DFT results

gamma′-Fe₄N (#221) by r2SCAN+D3 => average volume per atom 11 Å³/atom; vs experimental value: Fe4N (P-43m): volume = 10.89 Å³/atom (diffraction)
Na2In2GeSe6 (Cc) by PBE => average volume per atom 31 Å³/atom; vs experimental value: volume = 28.33 Å³/atom (293 K, diffraction)
α-AlTi₃C₂ by PBE+D3 => average volume per atom 12 Å³/atom
RuGa2 (Fddd) by HSE06 => average volume per atom 14 Å³/atom
Pt₂B (#194) by AM05 => average volume per atom 12 Å³/atom
chalcopyrite GaAgS₂ by MS2 => average volume per atom 22 Å³/atom; vs experimental value: volume = 21.30 Å³/atom (diffraction)
matlockite-type BaClF (P4/nmm) by vdW-DF2 => average volume per atom 25 Å³/atom; vs experimental value: volume = 23.25 Å³/atom (diffraction)
InBr (#63) by r2SCAN+D4 => average volume per atom 32 Å³/atom; vs experimental value: volume = 32.67 Å³/atom (diffraction)
orthorhombic FeGdO₃ by LDA => average volume per atom 10 Å³/atom; vs experimental value: volume = 11.50 Å³/atom (diffraction)
1T-NiTe₂ (#164) by PBE0 => average volume per atom 23 Å³/atom; vs experimental value: volume = 22.94 Å³/atom (diffraction)
MoF5 (C2/m) by r2SCAN => average volume per atom 15 Å³/atom; vs experimental value: volume = 14.65 Å³/atom (diffraction)
Tl₂TeBr₆ (#128) by r2SCAN => average volume per atom 34 Å³/atom; vs experimental value: volume = 33.10 Å³/atom (diffraction)
FeB-type ThSi by LAK => average volume per atom 25 Å³/atom; vs experimental value: volume = 24.08 Å³/atom (diffraction)
MnBr₂ (#164) by HSE06 => average volume per atom 31 Å³/atom
α-GeSe (#62) by optB88-vdW => average volume per atom 24 Å³/atom; vs experimental value: volume = 22.91 Å³/atom (diffraction)
C16 NiZr₂ (#140) by r2SCAN, at 300 K with vibrations => average volume per atom 18 Å³/atom; vs experimental value: volume = 18.32 Å³/atom (diffraction)